1. monoclinic ThB₂O₅ in P2₁/m: r²SCAN density 5.66 g/cm³, energy relative to competing phases 185 meV per atom, crystal binding energy relative to isolated atoms 7.07 eV per atom; vs experiment: ThB2O5 (monoclinic, C2/m): density = 5.53 g/cm³
2. KTe in P63/mmc: HSE calculated band-gap energy 1.5 eV
3. orthorhombic NiCoOF₃ in Pmn2₁: r²SCAN+U average volume per atom 11 Å³/atom
4. ThNi2Si2 in I4/mmm: r²SCAN magnetic moment per atom 0.0 μB/atom
5. rhombohedral ThPt₅Ga in R3̄m: r²SCAN calculated band-gap energy 0.0 eV
6. Ba2LuBiO6 in R-3: GGA-PBE average volume per atom 16 Å³/atom
7. monoclinic Li₇AlSi₂ in P2₁/m: GGA-PBE ΔEf -0.3 eV per atom
8. orthorhombic RbMnGa₂O₅ in Ama2: r²SCAN+U average volume per atom 15 Å³/atom
9. L12 HfPt3 in Pm-3m: r²SCAN ΔEf -1.1 eV per atom; vs experiment: HfPt3 (P63/mmc): formation enthalpy = -513 kJ/mol (298 K)
10. trigonal ZrSeS in P3m1: DD-r²SCANH with spin-orbit coupling calculated band-gap energy 1.3 eV; vs experiment: ZrSeS (alloy, P-3m1): band gap = 1.32 eV (optical absorption)
11. monoclinic SrV₂O₆ in C2/m: r²SCAN average volume per atom 14 Å³/atom; vs experiment: SrV2O6 (Pnma): volume = 12.49 Å³/atom (diffraction)
12. orthorhombic BaTa₂O₆ in Amm2: r²SCAN average volume per atom 15 Å³/atom
13. tetragonal CsCoO₂ in I4̄2d: r²SCAN+U magnetic moment per atom 0.0 μB/atom
14. orthorhombic Ag₂Hg₃S₄ in Pban: r²SCAN+rVV10 average volume per atom 25 Å³/atom
15. Cs2SiTe3 in C2/m: GGA-PBE ΔEf -0.7 eV per atom
16. trigonal ZrI₂ in P31m: r²SCAN+D3 ΔEf -1.0 eV per atom; vs experiment: ZrI2 (phase not stated): formation enthalpy = -259 kJ/mol (298 K)
17. monoclinic YAuTe₂ in C2/m: rev-vdW-DF2 average volume per atom 32 Å³/atom
18. cubic Y₄FeGa₁₂ in Im3̄m: r²SCAN density 6.62 g/cm³, energy relative to competing phases 21 meV per atom, crystal binding energy relative to isolated atoms 3.80 eV per atom, density of states at the Fermi level 0.26 per eV per atom
19. trigonal LiAgY₂Te₄ in P3m1: HSE ΔEf -1.3 eV per atom
20. RbMoRe2As3 in P21/m: r²SCAN+rVV10 magnetic moment per atom 0.0 μB/atom
21. tetragonal AgMn₂FeSe₄ in I4̄2m: r²SCAN largest atomic magnetic moment 4.20 μ_B, spontaneous magnetization 0.30 T, E(lowest non-FM order) − E(FM) -274 meV per magnetic atom
22. tetragonal BaCuSb₂ in I4/mmm: GGA-PBE density 6.29 g/cm³, energy relative to competing phases 52 meV per atom, crystal binding energy relative to isolated atoms 3.22 eV per atom, density of states at the Fermi level 0.58 per eV per atom
23. alpha-MnSO₄: HSE calculated band-gap energy 6.0 eV
24. Ag2V2F15 in C2/m: r²SCAN+U (remark: the magnetic order is undecided) largest atomic magnetic moment 0.58 μ_B, spontaneous magnetization 0.04 T, E(lowest non-FM order) − E(FM) 0.0 meV per magnetic atom